{"compound": "AsNdPRu2", "space_group": "I4mm, #107", "method": "PBEsol", "spin polarization near EF [%]": 78.65, "largest single-site spin moment (m_max) [Bohr magnetons]": 3.263}
{"compound": "Fe-Pt compound FePt5", "space_group": "Cmmm, #65", "system": "in the ferromagnetic phase", "method": "PBEsol", "volume per atom [Å^3/atom]": 14.6}
{"compound": "Ge4Se5Sn", "space_group": "C2/m, #12", "system": "-1% uniaxial strain parallel to [100]", "method": "r2SCAN", "maximum first-shell Se–neighbour separation r_max [Å]": 2.937, "average transverse strain [%]": 0.240}
{"compound": "La2PtNi3", "space_group": "R-3m", "method": "r2SCAN", "calculated density [g/cm3]": 10.38, "average nearest-neighbour interatomic distance [Å]": 2.780, "a-axis length [Å]": 5.249, "c lattice constant [Å]": 13.06, "average distance from the La site to its 16 nearest neighbors [Å]": 3.128}
{"compound": "Pt-Ni compound Pt2Ni", "space_group": "Cmcm, #63", "method": "PBEsol+SOC", "N(E) within ~0.2 eV of EF [states/eV per atom]": 1.559, "largest single-site spin moment (m_max) [Bohr magnetons]": 0.616, "max. abs. orbital moment on a single atom [Bohr magnetons]": 0.075}
{"compound": "NaLiNb2Te4 (sodium lithium niobium telluride)", "space_group": "P-3m1, #164", "method": "r2SCAN", "incompressibility [GPa]": 53}
{"compound": "In7Te (indium telluride)", "space_group": "Fm-3m, #225", "method": "r²SCAN+SOC", "remark": "doubtful: the k-mesh, or the interpolation on it, may be too coarse", "N(E) within ~0.2 eV of EF [states/eV per atom]": 0.356}
{"compound": "Si2CN4", "space_group": "Aea2", "system": "-3% biaxial strain in the (010) plane", "method": "HSE06", "volume per atom [Å^3/atom]": 12.6}
{"compound": "As2S2Se", "space_group": "R-3m, #166", "method": "HSE06+D3(BJ)", "remark": "doubtful: it includes the strain energy of another functional's geometry", "enthalpy of formation [eV per atom]": -0.08}
{"compound": "BiGa2FeO6 (bismuth gallium iron oxide)", "space_group": "R3, #146", "method": "evGW@r²SCAN", "remark": "not the ground state", "calculated VBM–CBM gap [eV]": 3.85}
{"compound": "In-Sn-Bi compound InSnBi", "space_group": "I4mm, #107", "method": "r2SCAN", "remark": "without LO-TO splitting", "top zone-centre optical mode [cm⁻¹]": 86}
{"compound": "Li3LaAs2", "space_group": "P-3m1", "method": "HSE06", "conduction-band effective mass [m_e]": 0.29}
{"compound": "Y2Si2O7", "space_group": "Fd-3m", "system": "+0.5% uniaxial strain along [110]", "experiment": "unstrained Y2Si2O7 (β, C2/m): density 4.02 g/cm³ (theoretical (X-ray) density)", "method": "r2SCAN", "calculated density [g/cm3]": 5.154, "average nearest-neighbour interatomic distance [Å]": 1.896, "d_min(Y–first shell) [Å]": 2.083, "maximum first-shell Y–neighbour separation r_max [Å]": 2.085, "average transverse strain [%]": -0.127}
{"compound": "C6H4BrNO", "space_group": "P21/c, #14", "system": "pressurized to 2 GPa", "experiment": "C6H4BrNO (P21/c) at ambient pressure: volume 12.52 Å³/atom (290 K, diffraction)", "method": "r²SCAN+D3(BJ)", "volume per atom [Å^3/atom]": 10.5}
{"compound": "RuInO4 (ruthenium indium oxide)", "space_group": "P21/c, #14", "system": "biaxial ε∥ = +1.5%, (001) plane", "method": "PBEsol", "remark": "doubtful", "total energy per atom referenced to zero strain [meV per atom]": 3.799, "mean in-plane stress (negative in compression) [GPa]": 3.835}
{"compound": "Ti2CuAl3", "space_group": "P63/mmc", "system": "+1.2% shear strain between [11-20] and [0001]", "method": "r2SCAN", "N(E) within ~0.4 eV of EF [states/eV per atom]": 0.533, "spin polarization near EF [%]": -32.06, "largest single-site spin moment (m_max) [Bohr magnetons]": 0.728}
{"compound": "Mg-Pt-Al compound MgPt5Al2", "space_group": "I4/mmm, #139", "method": "PET-OMat-S (machine-learned potential)", "remark": "without LO-TO splitting", "top zone-centre optical mode [cm⁻¹]": 352}
{"compound": "AsPZn", "space_group": "I212121, #24", "method": "PET-OMat-S (machine-learned potential)", "GH [GPa]": 28.60, "aggregate Young's modulus Y (VRH) [GPa]": 71.57, "Voigt-Reuss-Hill Poisson ratio ν_VRH": 0.251, "longitudinal sound velocity vl (polycrystalline) [km s⁻¹]": 4.321, "polycrystalline shear wave velocity [km s⁻¹]": 2.490, "elastic Debye temperature θD [K]": 300.5}
{"compound": "PbGeSO6", "space_group": "P312", "method": "MACE-MPA-0 (machine-learned potential)", "remark": "without LO-TO splitting", "top zone-centre optical mode [cm⁻¹]": 713}
{"compound": "BeP2", "space_group": "P21/c", "system": "at 5 GPa", "method": "mBJ", "remark": "doubtful", "conduction-band effective mass [m_e]": 0.48}
{"compound": "PbSeSnTe", "space_group": "P4/nmm, #129", "system": "biaxial ε∥ = -1.5%, (001) plane", "method": "TASK", "calculated VBM–CBM gap [eV]": 0.26}
{"compound": "Ag3O4P", "space_group": "P-43m, #215", "method": "PBEsol", "N(E) within ~0.2 eV of EF [states/eV per atom]": 0.102}
{"compound": "Mg3Pt2Cd2", "space_group": "R-3m", "method": "r2SCAN", "calculated density [g/cm3]": 8.576, "average nearest-neighbour interatomic distance [Å]": 2.691, "a-axis length [Å]": 4.632, "c lattice constant [Å]": 21.50, "average distance from the Cd site to its 10 nearest neighbors [Å]": 2.928}
{"compound": "Mg-Y-Al compound Mg2Y3Al", "space_group": "P-3m1, #164", "method": "PBEsol", "enthalpy of formation [eV per atom]": -0.22}
{"compound": "rock-salt BaO", "system": "[001]–[110] shear strain: +4.5%", "method": "PBEsol", "remark": "doubtful", "hole effective mass (harmonic mean over directions) [m_e]": 0.976}
{"compound": "Cd5S4Se", "space_group": "I4/m, #87", "system": "+1% uniaxial strain parallel to [001]", "method": "TM", "median photon energy of the optical transitions [eV]": 4.508, "total energy per atom referenced to zero strain [meV per atom]": 0.588, "σ_uniaxial (tensile > 0) [GPa]": 1.118}
{"compound": "RbReO4 (rubidium rhenium oxide)", "space_group": "I41/a, #88", "method": "evGW@r²SCAN", "calculated VBM–CBM gap [eV]": 8.39}
{"compound": "CuGeLu3S7", "space_group": "P63, #173", "system": "pressurized to 10 GPa", "method": "HSE06", "volume per atom [Å^3/atom]": 17.6}
{"compound": "CaAgF4 (calcium silver fluoride)", "space_group": "I4/mcm, #140", "method": "SevenNet-l3i5 (machine-learned potential)", "volume per atom [Å^3/atom]": 14.4}
{"compound": "Cr5Ir", "space_group": "P4/mmm", "system": "-2% biaxial strain in the (100) plane", "method": "PBEsol+DMFT", "highest long-lived on-site d-electron moment in the paramagnetic (PM) phase [Bohr magnetons]": 0.831, "maximum equal-time d-shell moment [Bohr magnetons]": 2.221, "m*/m_band": 1.559}
{"compound": "Cu-Rh-Co-Ni compound Cu2RhCo4Ni", "space_group": "P4/mmm, #123", "method": "r2SCAN", "volume per atom [Å^3/atom]": 11.5}
{"compound": "corundum-type Mg4O9Ta2", "space_group": "P-3c1, #165", "system": "P-3c1 atomic arrangement with 50% mixed pairs", "experiment": "Mg4O9Ta2 (P-3c1): volume 10.82 Å³/atom (diffraction)", "method": "SevenNet-l3i5 (machine-learned potential)", "volume per atom [Å^3/atom]": 11.1}